{"compound": "PbInBr3", "space_group": "R-3", "method": "r²SCAN", "atomic volume [Å3/atom]": 39.0}
{"compound": "PrRhAs", "space_group": "I4₁md", "method": "PBEsol, Reuss's bound at 300 K", "PBEsol Reuss bulk modulus KR at room temperature [GPa]": 115}
{"compound": "NaCu₂NbS₄", "space_group": "P-42m", "method": "r2SCAN+rVV10", "εs": 5.3}
{"compound": "NaCaI₃", "space_group": "R3c", "method": "r2SCAN+rVV10", "mean effective mass m* of the heavier charge carrier [m_0]": 1.87, "mean effective mass ratio max(me*, mh*)/min(me*, mh*)": 2.11}
{"compound": "YCd₂", "space_group": "P6/mmm", "measured": "YCd2 (P-3m1): volume = 24.09 Å³/atom (diffraction)", "method": "r²SCAN", "atomic volume [Å3/atom]": 24.3}
{"compound": "LiMo2B6", "space_group": "P6/mmm", "method": "r²SCAN", "attenuation length at a wavelength of 30.4 nm from time-dependent DFT [nm]": 15.8, "attenuation length at a wavelength of 58.4 nm from time-dependent DFT [nm]": 7.2, "reflectance at a wavelength of 30.4 nm from time-dependent density functional theory [%]": 1.06, "reflectance at a wavelength of 58.4 nm from time-dependent density functional theory [%]": 36.0}
{"compound": "ordered Rb₀.₅K₀.₅Te", "space_group": "P-62m", "method": "r2SCAN+rVV10", "net magnetization [μB/atom]": 0.00}
{"compound": "Zn2PI", "space_group": "I-42d", "method": "DD-r2SCANH with spin-orbit coupling", "DD-r2SCANH minimum direct gap minus fundamental gap [eV]": 0.00}
{"compound": "Li2HgSnTe4", "space_group": "I-4", "method": "HSE06", "net magnetization [μB/atom]": 0.00}
{"compound": "CaPd₂I₆", "space_group": "C2/m", "method": "r²SCAN", "electronic dielectric constant": 6.96}
{"compound": "Cs₃In₂Br₉", "space_group": "P6₃/mmc", "method": "HSE06", "computed smallest valence-to-conduction band separation at the same k-point [eV]": 3.43}
{"compound": "BeSiN2", "space_group": "Pmc21", "measured": "BeSiN2 (wurtzite, P63mc): density = 3.24 g/cm³ (calculated from lattice parameters, X-ray)", "method": "r²SCAN", "calculated density [g cm⁻³]": 3.26, "formation energy with respect to competing phases [meV/atom]": -139, "cohesive energy (E_coh) [eV atom⁻¹]": 5.91}
{"compound": "Cs₂TlBiF₆", "space_group": "Fm-3m", "method": "r²SCAN", "remark": "without LO-TO splitting", "maximum zone-center phonon frequency (no LO-TO splitting) [cm-1]": 457}
{"compound": "Ba₂OI₂", "space_group": "Ibam", "method": "r2SCAN+rVV10", "bulk modulus [GPa]": 28}
{"compound": "GaSnBr3", "space_group": "R-3", "method": "optB86b-vdW", "calculated density [g cm⁻³]": 4.10}
{"compound": "Rb3TlF6", "space_group": "R-3", "method": "r²SCAN", "εs": 7.2}
{"compound": "Dy₃GaO₆", "space_group": "Cmc2₁", "method": "HSE06", "remark": "4f levels left out", "computed energy band gap [eV]": 5.33}
{"compound": "tetradymite-type Hf₂PTe₂", "space_group": "R-3m", "method": "r2SCAN+rVV10", "calculated density [g cm⁻³]": 8.64, "formation energy with respect to competing phases [meV/atom]": -7, "cohesive energy (E_coh) [eV atom⁻¹]": 5.56, "density of states at the Fermi energy [per eV per atom]": 0.29}
{"compound": "GeSb₂O₅", "space_group": "C2/c", "method": "PBEsol", "electronic dielectric constant": 3.97, "wavenumber of the lowest optical phonon at the Γ point [cm-1]": 23, "ω_max(Γ) with LO–TO splitting [cm-1]": 836, "mean polar phonon frequency [cm-1]": 100}
{"compound": "ScZr₂Sn", "space_group": "P4/mmm", "method": "PBE", "E_f [eV atom⁻¹]": -0.38}
{"compound": "KLiCdSe₂", "space_group": "P3m1", "method": "HSE06", "computed smallest valence-to-conduction band separation at the same k-point [eV]": 2.09}
{"compound": "RaMoO₄", "space_group": "I4₁/amd", "method": "HSE06", "computed smallest valence-to-conduction band separation at the same k-point [eV]": 5.54}
{"compound": "ordered Cs₀.₅Rb₀.₅ReO₄", "space_group": "I-4", "method": "DD-r2SCANH with spin-orbit coupling", "DD-r2SCANH minimum direct gap minus fundamental gap [eV]": 0.00}
{"compound": "CaSn₃", "space_group": "Pm-3m", "method": "PBEsol", "logarithmic average phonon frequency ω_log [meV]": 9.7, "intrinsic London penetration depth [nm]": 46, "coherence length ξ of the defect-free superconductor [nm]": 8154, "λ⟨ω²⟩ [meV²]": 51}
{"compound": "Hg₃SiS₂F₆", "space_group": "P-3m1", "method": "r2SCAN+rVV10 with independent particles and HSE06's gap", "ion-clamped dielectric constant within the independent-particle approximation (IPA)": 3.82, "Abbe's number": 25.3, "spread of the absorption onset energy E_onset between polarisations [eV]": 0.09, "photovoltaic efficiency limit for an absorber thickness of 500 nm [%]": 0.0, "optical absorption coefficient α at 589 nm [per μm]": 0.00}
{"compound": "NiZrSe₂", "space_group": "P3m1", "system": "compare: mixture", "method": "BEEF-vdW against the same mixture", "ΔE vs. competing-phase mixture (BEEF-vdW) [meV/atom]": 88}
{"compound": "Mg₃Ir", "space_group": "P6₃/mmc", "method": "PBE", "net magnetization [μB/atom]": 0.00}
{"compound": "IrSbS", "space_group": "Pca2₁", "system": "element: Sb", "method": "r2SCAN, harmonic", "softest optical mode frequency at the Γ point (r2SCAN, negative for an unstable mode) [cm-1]": 109, "highest optical phonon frequency at the Gamma point calculated with r2SCAN without LO/TO splitting [cm-1]": 364, "minimum r2SCAN phonon frequency at cell-doubling zone-boundary points (negative if imaginary) [cm-1]": 69, "r2SCAN imaginary soft-mode frequency (most negative value, 0 if none) [cm-1]": 0, "highest lattice vibrational frequency from the r2SCAN meta-GGA [cm-1]": 364, "⟨ωph⟩ (r2SCAN) [cm-1]": 213}
{"compound": "ThTcAl", "space_group": "Imma", "method": "r2SCAN+rVV10", "net magnetization [μB/atom]": 0.00}
{"compound": "CaSiO₂(OH)₂", "space_group": "Fdd2", "method": "r2SCAN+rVV10", "atomic volume [Å3/atom]": 9.6}
{"compound": "KCN", "space_group": "Imm2", "method": "r²SCAN", "remark": "without LO-TO splitting", "maximum zone-center phonon frequency (no LO-TO splitting) [cm-1]": 2143}
{"compound": "Lu₂SnC", "space_group": "P6₃/mmc", "system": "element: Sn", "method": "PBEsol, harmonic", "lowest non-acoustic phonon frequency at Γ using the PBEsol functional (negative values denote imaginary modes) [cm-1]": 40, "PBEsol wavenumber of the highest mode at q = 0 with no LO-TO correction [cm-1]": 511, "PBEsol frequency of the softest cell-doubling mode (negative values denote imaginary modes) [cm-1]": 25, "most negative phonon frequency (PBEsol, 0 if no imaginary modes) [cm-1]": 0, "ω_max (PBEsol phonons) [cm-1]": 549, "⟨ωph⟩ from PBEsol [cm-1]": 190}